Bi2Ge3O9 (P63/m): theory against experiment

Static dielectric constant
- calculated, r2SCAN: 10.75
- expt.: 9.7 (polycrystal, microwave dielectric measurement)

Lattice constant a
- calculated, LDA: 6.845 Å
- calculated, PBEsol: 6.951 Å
- calculated, HSE06: 7.051 Å
- calculated, revTPSS: 6.998 Å
- calculated, vdW-DF-cx: 6.958 Å
- calculated, LAK: 7.066 Å
- calculated, vdW-DF2: 7.177 Å
- calculated, B3LYP: 7.135 Å
- calculated, r2SCAN: 7.001 Å
- calculated, HSEsol: 6.943 Å
- calculated, PBE: 7.098 Å
- calculated, PBE0: 7.046 Å
- calculated, BEEF-vdW: 7.156 Å
- calculated, HSE06+D3: 6.955 Å
- expt.: 7.006 Å (diffraction)

Lattice constant c
- calculated, r2SCAN: 9.904 Å
- calculated, PBE0: 10 Å
- calculated, SCAN: 9.936 Å
- calculated, rVV10: 10.07 Å
- calculated, LDA: 9.823 Å
- calculated, PBEsol: 9.979 Å
- calculated, HSE06: 10.02 Å
- calculated, r²SCAN+D3(BJ): 9.829 Å
- calculated, PBE: 10.2 Å
- calculated, r²SCAN+D3: 9.83 Å
- calculated, RPBE: 10.46 Å
- calculated, rev-vdW-DF2: 9.994 Å
- calculated, optB86b-vdW: 9.953 Å
- calculated, PBE+D3: 10.01 Å
- expt.: 9.786 Å (diffraction)